DFT results

crystal; symmetry; system; method; remark; result; experiment
ZrAl3-type Pd3In; #139; uniaxial strain ∥ [001]: -1%; HSE; -; calculated bandgap 0.00 eV; -
scandium aluminate perovskite; #62; -; N12; -; average volume per atom 9.1 Å³/atom; volume = 9.30 Å³/atom (293 K, diffraction)
strontium osmium oxide SrOs2O6; #162; -; revTPSS; -; average volume per atom 14.2 Å³/atom; -
tin germanide SnGe3; #115; +1% isotropic strain within the (001) plane; DFT-LDA; -; average volume per atom 25.9 Å³/atom; -
AgAl3As2Te2; #115; -; r²SCAN; -; CBM effective mass 0.38 m_0; -
Al2SSe2; #44; -; evGW@r2SCAN; -; calculated bandgap 4.07 eV; -
Co-Rh-Ni-Cd compound Co2RhNi3Cd6; #71; constrained to the Co2RhNi3Zn6 lattice; r²SCAN; -; calculated bandgap 0.00 eV; -
vanadium palladium sulfide VPdS2; #187; -; PET-OMat-S (machine-learned potential); -; formation energy per atom -0.72 eV atom⁻¹; -
V-In-Ga compound V10InGa; #12; +1% isotropic strain within the (100) plane; PET-OMAD-S (machine-learned potential); -; lowest zone-center optical phonon frequency (negative if imaginary) 68.93 1/cm; -
Pb2GeSe2Te; #156; constrained to the Pb2SnSe2Te lattice; HSE; -; calculated bandgap 1.14 eV; -
Ti-V-Pt compound Ti2VPt; #123; -; r²SCAN; -; calculated bandgap 0.00 eV; -
iron zinc germanide Fe6ZnGe; #123; -; PET-OMat-S (machine-learned potential); -; formation energy per atom -0.05 eV atom⁻¹; -
cobalt aluminum germanide CoAlGe; #129; -; HSE; -; net spin moment 0.23 μB/atom; -
Ba3NBi; P63/mmc; -; r²SCAN; -; formation energy per atom -1.04 eV atom⁻¹; -
Al2Si2SO5; #8; -; SevenNet-0 (machine-learned potential); -; "transverse acoustic velocity vT in polycrystalline form 3.960 km/s; θD^el 571.5 K"; -
corundum-type V2O3; R-3c; -3.6% biaxial strain in the (10-10) plane; HSE; doubtful; calculated bandgap 1.27 eV; unstrained V2O3 (monoclinic, antiferromagnetic insulator, C2/c): band gap = 0.75 eV (single crystal, optical conductivity)
barium calcium sulfide Ba3CaS4; #65; -; GGA-PBEsol; -; calculated bandgap 1.93 eV; -
Ga4NP2Bi; #160; -; GGA-PBEsol; -; mean density of states in a window of roughly ±0.2 eV centred on EF 0.236 states/eV per atom; -
Ag2GeS2Te; #44; -; r²SCAN; -; directional harmonic mean hole mass ⟨1/mh*⟩⁻¹ 0.191 m_0; -
La2SeF2Cl2; #166; uniaxially strained by +2.4% along [1-100], zero transverse strain; PET-MAD-S 1.6+D3(BJ) (machine-learned potential); -; "elastic strain energy 4.938 meV/atom; tension-positive uniaxial stress 2.839 GPa"; -
Zn2Cd3SSe4; #44; -0.75% isotropic strain within the (001) plane; GGA-PBEsol; -; calculated Eg^dir 0.774 eV; -
Zn2GeSiAs4; #82; -; GGA-PBEsol; -; average volume per atom 21.8 Å³/atom; -
Zr-W-Ti compound Zr2WTi3; #166; -; r²SCAN; -; (ρλ)_c 10.34 10⁻¹⁶ Ω m²; -
BaPbWO6; P312; -; r2SCAN+rVV10; -; CBM effective mass 0.47 m_0; -